Simulation summary

When cubic Nb$_3$W$_5$ (Im$\bar{3}$m) is calculated with r2SCAN, the lattice constant a is 6.422 Å. When rhombohedral InBi$_2$Te$_4$ (R$\bar{3}$m) is calculated with r2SCAN+D3(BJ), the lattice constant a is 4.374 Å, the lattice constant c is 42.06 Å, the density is 7.457 g/cm³, the mean distance to the nearest neighbour is 3.072 Å and the mean spacing of the layers is 14.02 Å. We ran r2SCAN on WTi3O8 (Immm) and found that its lattice constant a is 5.927 Å, its lattice constant b is 6.528 Å and its lattice constant c is 6.626 Å. When Ge substituting for Si in Co2FeSi (Fm-3m) (1 in 8) is calculated with r2SCAN, the lattice constant a is 5.613 Å, the mean distance from the doped site to its 8 nearest neighbours is 2.460 Å and the change in volume per atom is 0.747 %. When Nb$_2$AlC MAX phase is calculated with r2SCAN, the lattice constant a is 3.104 Å and the lattice constant c is 13.95 Å. In experiments on it, a = 3.107, c = 13.888 Å (X-ray diffraction). When Br substituting for Cl in monoclinic Sb$_4$O$_5$Cl$_2$ (P2$_1$/c) (1 of 8 replaced) is calculated with HSE06, the lattice constant a is 6.371 Å, the lattice constant b is 5.177 Å, the lattice constant c is 13.90 Å, the mean distance from the doped site to its nearest neighbour is 3.100 Å and the change in volume per atom is 0.718 %. We ran PBEsol on In substituting for Si in CsCl-type CoSi (Pm-3m) (1 in 16) and found that its lattice constant a is 2.784 Å, its mean distance from the doped site to its 8 nearest neighbours is 2.618 Å and its change in volume per atom is 3.223 %. When ZrCuGa (Imm2) is calculated with r2SCAN, the lattice constant a is 4.171 Å, the lattice constant b is 6.495 Å and the lattice constant c is 7.250 Å. We ran r2SCAN on hexagonal Zr$_3$RhGa$_5$ (P$\bar{6}$2m) and found that its lattice constant a is 6.642 Å, its lattice constant c is 4.048 Å, its density is 7.786 g/cm³, its mean distance to the nearest neighbour is 2.622 Å and its shortest distance between two atoms is 2.556 Å. We ran r2SCAN on Sc6Ru5Fe (C2/m) (remark: doubtful: the cells may be in different spin or electronic states, so their differences needn't come from the stated change) and found that its lattice constant a is 7.897 Å, its lattice constant b is 13.47 Å and its lattice constant c is 4.532 Å. When La substituting for Sr in orthorhombic Sr$_2$IrPt$_3$Ge$_4$ (C222) (1 of 6 replaced) is calculated with r2SCAN, the lattice constant a is 6.070 Å, the lattice constant b is 6.083 Å, the lattice constant c is 10.42 Å, the mean distance from the doped site to its 16 nearest neighbours is 3.330 Å and the change in volume per atom is -0.087 %. We ran r2SCAN on Mg2AgF5 (Cmcm) and found that its lattice constant a is 3.897 Å, its lattice constant b is 10.14 Å and its lattice constant c is 10.01 Å.